First-principles data

Formula, Symmetry, System, Theory, Remark, Top optical phonon [cm⁻¹], measured
TiCu3Ga4, No. 123, -, DFT-PBEsol, without LO-TO splitting, 261, -
Cs2GaScO4, P2/m, -, DFT-HSE06, without LO-TO splitting, 531, -
TiNbSe4, P2/m, +2% biaxial strain in the (001) plane, rVV10, without LO-TO splitting, 276, -
Co3Ge, No. 139, -, DFT-r2SCAN, without LO-TO splitting, 286, -
Cs2SrPbBi2, No. 115, -, HSE12, without LO-TO splitting, 125, -
AgCd2AlTe4, No. 121, -, DFT-HSE06, without LO-TO splitting, 303, -
K3ZnF6, No. 2, -, DFT-r2SCAN, without LO-TO splitting, 455, -
ilmenite-type magnesium metagermanate, No. 148, +3% biaxial strain parallel to (10-10), rigid-ion Morse (force field), without LO-TO splitting, 831, "unstrained MgGeO3 (R-3): highest zone-centre phonon 722 cm⁻¹ (powder, Raman and infrared spectroscopy)"
AuCuIn2S4, I-4, -, PET-OMAD-S (machine-learned potential), without LO-TO splitting, 306, -
RbCaH2F, No. 123, uniaxial strain ∥ [100]: +1.6%, r2SCAN+D4, without LO-TO splitting, 1168, -
ordered Ge0.6Si0.4, No. 166, +4.5% biaxial strain parallel to (0001), Tersoff (force field), without LO-TO splitting, 437, -
SrWF6, No. 149, -, DFT-PBEsol, without LO-TO splitting, 626, -
ordered Zr0.5Ti0.5Zn2, No. 216, +0.75% biaxial strain parallel to (001), DFT-r2SCAN, without LO-TO splitting, 286, -
La2Zn2AsSbO2, P4mm, +1.6% biaxial strain in the (001) plane, DFT-PBEsol, without LO-TO splitting, 386, -
Ga2At3, No. 141, -1.5% biaxial strain parallel to (110), DFT-r2SCAN, without LO-TO splitting, 107, -
YAlCO, No. 166, -, DFT-PBEsol, without LO-TO splitting, 749, -
Fe3Si4, No. 139, -, PET-OMat-S (machine-learned potential), without LO-TO splitting, 478, -
Al4HfTiO10, No. 38, -, DFT-r2SCAN, without LO-TO splitting, 878, -
LuMoO4Br, P-1, +0.8% uniaxial strain along [001], DFT-r2SCAN, without LO-TO splitting, 958, -
TaNbCrRu, No. 99, -, DFT-PBEsol, without LO-TO splitting, 287, -
cadmium carbodiimide, No. 122, -1.5% biaxial strain parallel to (100), DFT-r2SCAN, without LO-TO splitting, 2080, -
NiAuIn, No. 216, -, optB88-vdW, without LO-TO splitting, 210, -
Mg2HgZn3Se6, No. 156, -, DFT-r2SCAN, without LO-TO splitting, 326, -
PdAu2InSb, No. 156, at the lattice parameters of PdNi2InSb, DFT-HSE06, without LO-TO splitting, 260, -